According to G0W0 with spin-orbit coupling, CsGaSbBr7 in Cmc21 has a calculated bandgap energy of 4.65 eV.
At the rev-vdW-DF2 level, Be2 Br6 Mg1 in Pmm2 shows a magnetic moment of 0.00 μ_B/atom.
At the r2SCAN+rVV10 level, Bi1 Br6 Fr3 in P42/m shows a density of 5.66 g/cm³ and an energy relative to the most stable decomposition products of -10 meV/atom.
At the r2SCAN level, Co1 Hg2 in P4/mmm shows a density of 12.66 g/cm³, a cohesive energy per atom of 1.62 eV/atom and a DOS(E_F) of 0.372 per eV per atom.
At the r2SCAN+rVV10 level, Ba1 Na1 P1 in P4/nmm shows an enthalpy of formation of -0.97 eV/atom.
According to r2SCAN+rVV10, YGaBr in P-3m1 has a magnetic moment of 0.00 μ_B/atom.
According to r2SCAN, K1 O3 Tc1 in Pm-3m has a maximum local magnetic moment of 0.70 Bohr magnetons, a magnetisation μ_0M of 0.00 T, an unsigned degree of spin polarisation at E_F of 0.0 % and an energy by which FM order is favored over the best competing order of -33.1 meV per magnetic atom.
According to r2SCAN+rVV10, for the best-conducting or the mean polarisation, Cu1 S2 Ti1 in R3m (remark: above a zero of ε1 at 1.21 eV that is too damped to count) has a lowest plasmon energy for the most conductive or the average polarisation of 20.37 eV.
According to anisotropic Eliashberg theory in PBEsol, PdAuSb2 in P-3m1 has a critical temperature within the anisotropic Migdal–Eliashberg formalism of 0.9 K.
At the linear response in PBEsol level, P1 Si1 Ta4 in P4/mcc shows an electron-phonon mass enhancement parameter λ of 0.64.
According to r2SCAN, RbNa2CuO2 in Pnnm has a cell volume per atom of 17.8 Å³ per atom.
At the r2SCAN, from the optical spectrum level, Au2 Ca1 Pd4 Y1 in I4/mmm (wavelength: 633, thickness: 10) shows a plasma frequency of the conduction electrons of 4.46 eV.
At the HSE06 level, barium magnesium carbonate in R-3m shows a calculated min. direct gap of 6.15 eV.
According to r2SCAN, Bi1 Ga1 Pd2 Zr2 in I-42d has a magnetic moment of 0.00 μ_B/atom.
At the HSE06+D3 level, Cl6 Hf1 Hg3 in P-1 shows a calculated bandgap energy of 2.72 eV.
At the PBE level, B2 ScPt in Pm-3m shows a cell volume per atom of 18.0 Å³ per atom. Experiment gives it a volume of 17.45 Å³/atom (diffraction).
At the HSE06 level, Na2 Nb3 O9 Rb1 in Pmc21 shows a calculated min. direct gap of 3.66 eV.
At the r2SCAN+rVV10 level, LiTiNiGa in F-43m shows a density of 6.13 g/cm³, an energy relative to the most stable decomposition products of -62 meV/atom and a cohesive energy per atom of 4.13 eV/atom.
At the r2SCAN+U level, orthorhombic calcium titanium trioxide shows a harmonic volumetric heat capacity at 298 K (r2SCAN+U) of 2.89 MJ/(m³·K).
According to r2SCAN, scheelite-type LiTbMo2O8 in I-4 has a cell volume per atom of 12.2 Å³ per atom.
According to r2SCAN, for the best-conducting or the mean polarisation, HfGeS in P4/nmm (wavelength: 633, thickness: 10) has a lowest plasmon energy for the most conductive or the average polarisation of 20.46 eV.
According to r2SCAN, Br1 Cl1 Sr1 in P4/nmm has an ε(0) of 16.0.
According to PBEsol, KNa in P63/mmc has an electron-phonon-coupling-weighted log-average phonon energy of 6.9 meV and an electron–phonon coupling constant times mean square phonon energy of 17 meV².
At the PBEsol level, B2 Co3 Sc1 in P6/mmm shows a cell volume per atom of 9.9 Å³ per atom. When it is measured, the volume is 10.27 Å³/atom (diffraction).
According to r2SCAN, trigonal lithium metaniobate has an electronic contribution to the dielectric constant of 4.90, a min ω_opt(Γ) of 156 1/cm, a wavenumber of the highest vibrational mode at the Brillouin zone center with TO–LO splitting of 889 1/cm and an average polar-mode frequency ⟨ω⟩ of 201 1/cm. When it is measured, the electronic permittivity is 4.5 (single crystal, at 1060 nm, square of refractive index at 1.06 um).
At the HSE06 with spin-orbit coupling level, Ag1 Ge1 In1 Se4 in I-4 shows a calculated bandgap energy of 1.92 eV. Measurements on Ag1 Ge1 In1 Se4 (tetragonal) find a band gap of 1.58 eV.
According to r2SCAN+rVV10, rock-salt columbium carbide has an enthalpy of formation of -0.67 eV/atom. In the lab, NbC (Fm-3m) shows a formation enthalpy of -141 kJ/mol, or -0.731 eV per atom.
According to optB86b-vdW, Al3PS3 in Cm has an enthalpy of formation of -0.96 eV/atom.
According to HSE06, Cu2GeS3 in Cmc21 has a cell volume per atom of 18.7 Å³ per atom.
According to LDA, Cd2SnSe3 in R3m has a cell volume per atom of 27.1 Å³ per atom.
According to PBEsol, harmonic, yttrium platinum antimonide in P63mc (element: Sb) has a PBEsol frequency of the lowest zone-center optical mode (imaginary given as negative) of 69 1/cm, a PBEsol maximum zone-center phonon frequency without the nonanalytic term of 197 1/cm, a minimum phonon wavenumber over wave vectors that double the unit cell (DFT-PBEsol, negative when imaginary) of 49 1/cm, a largest imaginary phonon frequency from PBEsol (shown as negative, 0 if none) of 0 1/cm, an ω_max (PBEsol phonons) of 202 1/cm and a PBEsol mean phonon frequency ⟨ω⟩ of 124 1/cm.
According to r2SCAN+D4, F6 H3 N1 in R3 has a cell volume per atom of 13.3 Å³ per atom.